MACE-MPA-0 (machine-learned potential) run on sulvanite-type NbCu3S4 in P-43m finished: longitudinal speed of sound in a polycrystal = 4.247 km/s, transverse speed of sound in a polycrystal = 2.453 km/s, elastic Debye temperature = 292.2 K
PET-MAD-S 1.6 (machine-learned potential) run on Cd3Zr in Pm-3m finished: longitudinal speed of sound in a polycrystal = 3.442 km/s, transverse speed of sound in a polycrystal = 1.592 km/s, elastic Debye temperature = 193.3 K
PBEsol run on Ga6P4SbAs in Cm finished: longitudinal speed of sound in a polycrystal = 5.404 km/s, transverse speed of sound in a polycrystal = 3.150 km/s, elastic Debye temperature = 372.7 K
r2SCAN+SOC run on cubic AlF3 finished: longitudinal speed of sound in a polycrystal = 9.210 km/s, transverse speed of sound in a polycrystal = 5.335 km/s, elastic Debye temperature = 778.9 K
SevenNet-l3i5 (machine-learned potential) run on ScTaFe2 in Fm-3m finished: longitudinal speed of sound in a polycrystal = 4.994 km/s, transverse speed of sound in a polycrystal = 2.262 km/s, elastic Debye temperature = 310.9 K
GFN1-xTB (tight binding) run on PbTe in Fm-3m, at p = 4 GPa finished: longitudinal speed of sound in a polycrystal = 4.347 km/s, transverse speed of sound in a polycrystal = 2.315 km/s, elastic Debye temperature = 250.8 K [expt.: PbTe (Fm-3m) at ambient pressure: longitudinal speed of sound = 2807 m/s; PbTe (rock salt, Fm-3m) at ambient pressure: Debye temperature = 130 K (300 K); PbTe (rock-salt, Fm-3m) at ambient pressure: transverse speed of sound = 1610 m/s (ultrasonic)]
PBEsol run on beta-HgS in F-43m, on the lattice of CdS (remark: doubtful) finished: longitudinal speed of sound in a polycrystal = 3.331 km/s, transverse speed of sound in a polycrystal = 1.321 km/s, elastic Debye temperature = 152.8 K [expt.: unstrained HgS (cinnabar, P3121): longitudinal speed of sound = 2.4 km/s, transverse speed of sound = 1.27 km/s; unstrained HgS (phase not stated): Debye temperature = 152 K (calorimetric, extrapolated to 0 K)]
PET-OMAD-S (machine-learned potential) run on Sb in Pm-3m finished: longitudinal speed of sound in a polycrystal = 3.820 km/s, transverse speed of sound in a polycrystal = 2.088 km/s, elastic Debye temperature = 226.5 K [expt.: Sb (R-3m): longitudinal speed of sound = 3420 m/s, or 3.42 km/s, transverse speed of sound = 1800 m/s (295 K), Debye temperature = 220 K (compiled low-temperature limit)]